DFT results

With SevenNet-l3i5 (machine-learned potential), we obtain for HfSnO₂Se₂ (Cmmm) (under 16 GPa) a volume per atom of 16 Å³ per atom. Calculations on pyrargyrite (Ag₃SbS₃) (R3c) with DFT-PBE yield a volume per atom of 24 Å³ per atom. In the lab, it shows a volume of 21.94 Å³/atom (diffraction). Calculations on Pb₃HfZrTiO₉ (P3m1) (-1% (0001) biaxial strain) with DFT-r2SCAN yield a volume per atom of 14 Å³ per atom. Calculations on In₃AlO₆ (R3) (+1% (101̄0) biaxial strain) with SevenNet-0 (machine-learned potential) yield a volume per atom of 12 Å³ per atom. Calculations on Ag₆SnSb (Pmm2) (+3% (001) biaxial strain) with SevenNet-l3i5 (machine-learned potential) yield a volume per atom of 20 Å³ per atom. Calculations on Cr₃Ge (Pm3̄n) (-1% axial strain in the [110] direction) with PET-OMAD-S (machine-learned potential) yield a volume per atom of 12 Å³ per atom. Calculations on Ag2Cu3NiSn2 (Pm) (-3.6% biaxial strain in the (001) plane) with PET-OMat-S (machine-learned potential) yield a volume per atom of 16 Å³ per atom. With MACE-MPA-0 (machine-learned potential), we obtain for AgGa (R3̄m) a volume per atom of 18 Å³ per atom. In experiments on AgGa (Pm-3m), the volume is 15.94 Å³/atom (diffraction). Calculations on ZnFeO₂ (P4/mmm) with DFT-r2SCAN yield a volume per atom of 10 Å³ per atom. Calculations on CuZnS2 (P3m1) (+2% biaxial strain in the (0001) plane) with DFT-r2SCAN yield a volume per atom of 19 Å³ per atom. With PET-OMat-S (machine-learned potential), we obtain for antifluorite K₂OsBr₆ (-1% axial strain in the [001] direction) a volume per atom of 33 Å³ per atom. In experiments on unstrained K2OsBr6 (Fm-3m), the volume is 30.35 Å³/atom (diffraction). With DFT-PBEsol, we obtain for RuNiAl₂ (P4/mmm) (-3% (001) biaxial strain) a volume per atom of 12 Å³ per atom. With AM05, we obtain for YB₆ (Pm3̄m) a volume per atom of 10 Å³ per atom. Calculations on SnO (Cmce) (input structure: Cmce, No. 64) with vdW-DF yield a volume per atom of 21 Å³ per atom. In experiments on SnO (P4/nmm), the volume is 17.48 Å³/atom (diffraction). With DFT-PBE, we obtain for NdFe₄B₄ (P4₂/n) a volume per atom of 11 Å³ per atom. With DFT-PBEsol, we obtain for Sc₂ZnSnO₆ (P6̄m2) a volume per atom of 12 Å³ per atom. With MACE-MPA-0 (machine-learned potential), we obtain for MgAl2ZrO6 (P4/mmm) a volume per atom of 10 Å³ per atom. With CHGNet 0.3.0 (machine-learned potential), we obtain for orthorhombic NiSi (Pnma) a volume per atom of 12 Å³ per atom. Experimentally, it has a volume of 12.15 Å³/atom (diffraction). With DFT (LDA), we obtain for SrMg4Ti (P-6m2) a volume per atom of 25 Å³ per atom. Calculations on V (Im3̄m) with MACE-MPA-0 (machine-learned potential) yield a volume per atom of 13 Å³ per atom. Experimentally, it has a volume of 13.73 Å³/atom (diffraction). With EAM (force field), we obtain for AgCu₂Al (F4̄3m) (under 6 GPa) a volume per atom of 14 Å³ per atom. Calculations on Nb₄N₅ (I4/m) with DFT-PBE yield a volume per atom of 11 Å³ per atom. Experiment gives it a volume of 11.28 Å³/atom (diffraction). Calculations on InGa₃Al₂P₂As₄ (P1) (-2% axial strain in the [100] direction) with GFN1-xTB (tight binding) yield a volume per atom of 23 Å³ per atom. Calculations on Nb₄Co₇Cu (P2/m) (+1% axial strain in the [001] direction) with DFT-PBEsol yield a volume per atom of 12 Å³ per atom. Calculations on Hf₃Ti₂MoN₆ (Pm) (-1.6% (010) biaxial strain) with DFT-r2SCAN yield a volume per atom of 10 Å³ per atom. Calculations on Hg2SSe (P-4m2) with PET-MAD-S 1.6+D3(BJ) (machine-learned potential) yield a volume per atom of 27 Å³ per atom. Calculations on Ag₂AlInTe₄ (I4̄) (+0.8% (001) biaxial strain) with DFT-r2SCAN yield a volume per atom of 32 Å³ per atom. Calculations on Zr₂SnPtS₈ (C2/m) (+2.4% (100) biaxial strain) with DFT-PBE yield a volume per atom of 24 Å³ per atom. With DFT (LDA), we obtain for Ge2SiC (R3m) a volume per atom of 16 Å³ per atom. Calculations on Hf2AlC3 (P-3m1) with SevenNet-l3i5 (machine-learned potential) yield a volume per atom of 12 Å³ per atom. With PET-OMAD-S (machine-learned potential), we obtain for cubic BaSnO₃ (Pm3̄m) a volume per atom of 14 Å³ per atom. When it is measured, the volume is 13.87 Å³/atom (diffraction). With PET-OMAD-S (machine-learned potential), we obtain for SnSi₂CGe₂ (Imm2) (+0.8% axial strain in the [010] direction) a volume per atom of 19 Å³ per atom.